DFT results

| Crystal | Symmetry | System | Method | Volume per atom [Å3/atom] | experiment |
|---|---|---|---|---|---|
| CaZn₂O₃ | P3m1, no. 156 | - | PET-OMat-S (machine-learned potential) | 14.1 | - |
| montroydite (HgO) | - | [100] axis strained uniaxially by +1.5% | rev-vdW-DF2 | 16.7 | unstrained HgO (Pnma): volume = 16.07 Å³/atom (diffraction) |